1. wollastonite-type CaGeO$_{3}$, Sr on the Ca site (site 3 of 3), 1/6 substitution: GW (G₀W₀@PBE) calculated maximum bandgap in the neighbourhood of the Fermi energy 5.835 eV, calculated HOMO-LUMO gap 5.835 eV
2. tetragonal In$_{4}$PAsSb$_{2}$ in I$\bar{4}$2m, neutral missing Sb atom, supercell size: 32 atoms: HSE06 (remark: doubtful: the moment doesn't fit the electron count, so bands are partly filled on this k-mesh) calculated maximum bandgap in the neighbourhood of the Fermi energy 0.268 eV, calculated HOMO-LUMO gap 0.000 eV, total spin moment per cell 0.750 μ_B, maximum local spin moment 0.046 μ_B
3. monoclinic Hf$_{5}$S$_{6}$Se$_{4}$ in C2/m, Sb on the Se site (site 1 of 2), 1/12 substitution: AK13 calculated maximum bandgap in the neighbourhood of the Fermi energy 0.733 eV, calculated HOMO-LUMO gap 0.000 eV; vs lab value: undoped HfS1.2Se0.8 (alloy, CdI2-type layered hexagonal, P-3m1): band gap = 1.66 eV (300 K, optical absorption)
4. monoclinic YScAlInN$_{4}$ in P2/m, neutral Sc antisite on the Al site, supercell size: 32 atoms: evGW0@r2SCAN calculated maximum bandgap in the neighbourhood of the Fermi energy 2.211 eV, calculated HOMO-LUMO gap 2.211 eV
5. YAlN2 in P-4m2: DD-RSH-CAM calculated maximum bandgap in the neighbourhood of the Fermi energy 2.348 eV, calculated HOMO-LUMO gap 2.348 eV
6. MgCdZn2Se4 in Pmm2, neutral Se vacancy (next to 2 Cd and 2 Zn), 32-atom cell: r2SCAN+D4 calculated maximum bandgap in the neighbourhood of the Fermi energy 1.909 eV, calculated HOMO-LUMO gap 1.909 eV
7. TiSn3S2Se6, sheet: HSE06 calculated maximum bandgap in the neighbourhood of the Fermi energy 0.773 eV, calculated HOMO-LUMO gap 0.773 eV
8. cotunnite HfO2 in Pnma, Co substituting for Hf, 12.5% Co: GW (G₀W₀@r2SCAN) (remark: doubtful: the cells may be in different spin or electronic states, so their differences needn't come from the stated change) calculated maximum bandgap in the neighbourhood of the Fermi energy 2.147 eV, calculated HOMO-LUMO gap 1.339 eV; vs lab value: undoped HfO2 (amorphous): band gap = 5.7 eV (electron energy loss spectroscopy)
9. hexagonal HfSiC$_{2}$ in P6$_{3}$mc, Al on the Si site (site 1 of 2), doped with 8.33% aluminum: TASK calculated maximum bandgap in the neighbourhood of the Fermi energy 1.330 eV, calculated HOMO-LUMO gap 0.000 eV
10. Fr₂AgInCl₆ in Fm-3m, neutral vacancy on the In sublattice, supercell size: 40 atoms: r2SCAN+D4 (remark: doubtful: the moment doesn't fit the electron count, so bands are partly filled on this k-mesh) calculated maximum bandgap in the neighbourhood of the Fermi energy 1.969 eV, calculated HOMO-LUMO gap 0.000 eV
11. orthorhombic BaYAgSSe$_{2}$ in Cmcm, Bi on the Se site, 1/12 substitution: HSE06 (remark: doubtful) calculated maximum bandgap in the neighbourhood of the Fermi energy 0.922 eV
12. wurtzite ZnO in P6$_{3}$mc, Se on the Zn site, 1/18 substitution: evGW0@r2SCAN calculated maximum bandgap in the neighbourhood of the Fermi energy 1.924 eV, calculated HOMO-LUMO gap 1.924 eV; vs lab value: undoped ZnO (wurtzite, P63mc): band gap = 3.37 eV (bulk)
13. monoclinic Sr$_{2}$Hf$_{3}$S$_{8}$ in C2/m: HSE06 calculated maximum bandgap in the neighbourhood of the Fermi energy 2.644 eV, calculated HOMO-LUMO gap 2.644 eV
14. orthorhombic HMnNiO$_{3}$ in Cmc2$_{1}$, Al on the Mn site, 1/4 substitution: r2SCAN+rVV10 calculated maximum bandgap in the neighbourhood of the Fermi energy 1.626 eV, calculated HOMO-LUMO gap 1.626 eV
15. monoclinic Y$_{2}$VO$_{5}$ in C2/c: PBEsol (remark: doubtful) calculated maximum bandgap in the neighbourhood of the Fermi energy 2.980 eV
16. orthorhombic Ga$_{3}$Al$_{3}$PSb$_{5}$ in Pmm2, neutral Al antisite on the Ga site (site 2 of 3), supercell size: 24 atoms: r2SCAN calculated maximum bandgap in the neighbourhood of the Fermi energy 0.711 eV, calculated HOMO-LUMO gap 0.711 eV